r2SCANh gives DyCuGe (dysprosium copper germanide) (#186) a volume of 19 Å³/atom. vdW-DF-cx predicts that SrAuSi3 (I4mm) has a volume of 19 Å³/atom. RPBE gives Al<sub>5</sub>Er<sub>3</sub>O<sub>12</sub> garnet a volume of 11 Å³/atom. As measured, it has a volume of 10.75 Å³/atom (295 K, diffraction). BLYP gives magnetite (Fe3O4) (Fd-3m) a volume of 11 Å³/atom. Measurements on Fe3O4 (Fd-3m) find a volume of 10.56 Å³/atom (diffraction). GGA-PBE predicts that α′-V<sub>2</sub>NaO<sub>5</sub> has a volume of 13 Å³/atom. Measurements on V2NaO5 (Pmmn) find a volume of 12.25 Å³/atom (295 K, diffraction). r2SCANh predicts that W<sub>5</sub>B<sub>21</sub> (tungsten boride) (#176) has a volume of 8 Å³/atom. r2SCAN+D3 predicts that CsSbSe<sub>2</sub> (#14) has a volume of 35 Å³/atom. In the lab, it shows a volume of 35.65 Å³/atom (diffraction). r2SCAN0 gives Ga<sub>2</sub>BaGe<sub>2</sub>O<sub>8</sub> (#14) a volume of 16 Å³/atom. Experimentally, it has a volume of 15.61 Å³/atom (diffraction).